Computed values

moschelite (mercurous iodide) / vdW-DF3-opt2 / ρ_calc: 7.74 g/cm3 / E_hull (compound itself excluded from the hull): -39 meV per atom; vs expt.: density 7.7 g/cm³ (tetragonal, X-ray density)
tetragonal CrGeNbO6 (P4_2nm) / r2SCAN+U / ρ_calc: 5.58 g/cm3
monoclinic Sr2NiIrO6 (C2/m) / r2SCAN+U / average volume per atom: 12.2 A^3/atom
trigonal Zn2Ga (P-3m1) / DFT (r2SCAN) / bulk modulus: 77 GPa
tetragonal Li5SrYbBi3 (I4mm) / r2SCAN+rVV10 / shear modulus of elasticity: 25.7 GPa / Young's modulus of elasticity: 61.4 GPa
LiNbO3 (I4/mcm) / DFT (r2SCAN) / ρ_calc: 2.83 g/cm3 / cohesive energy per atom: 5.88 eV atom⁻¹; vs expt.: LiNbO3 (R3c): density 4.64 g/cm³ (298 K)
Li3Sc2CuGa2 (I-42d) / DFT (r2SCAN) / magnetization M: 0.00 μ_B/atom
monoclinic copper thiochromite (C2/m) / DFT-PBE / largest local moment: 2.24 μB / saturation magnetization: 0.00 T / abs(P(EF)): 0.0 % / E(lowest non-FM order) − E(FM): -37 meV per magnetic atom; vs expt.: CuCr2S4 (spinel, Fd-3m): saturation moment per atom 0.71 μB
GeI2 (R-3m) / r2SCAN+rVV10 / average volume per atom: 35.7 A^3/atom; vs expt.: GeI2 (P-6m2): volume 32.94 Å³/atom (diffraction)
EuBeSi (P63/mmc) / r2SCAN+rVV10 / bulk modulus: 68 GPa
breithauptite (NiSb) (P63/mmc) / r2SCAN+rVV10 / average volume per atom: 16.9 A^3/atom; vs expt.: volume 17.22 Å³/atom (diffraction)
orthorhombic CsLiNpS3 (Cmcm) / DFT (r2SCAN) / formation energy from the elements: -1.80 eV atom⁻¹